Calculated properties

| formula | space group | case | theory | electron band mass [m_e] | observed |
|---|---|---|---|---|---|
| wurtzite ZnS | P6₃mc | (112̄0) plane strained biaxially by +1.5% | GGA-PBEsol | 0.17 | unstrained ZnS (P63mc): electron mass = 0.28 m_e (experimental value quoted from Madelung's 1992 compilation) |